double perovskite Sr2HoRuO6: theory against experiment

Volume
- calculated, r²SCAN: 13.59 Å³/atom
- calculated, GGA-PBE: 13.88 Å³/atom
- lab: 13.62 Å³/atom (diffraction)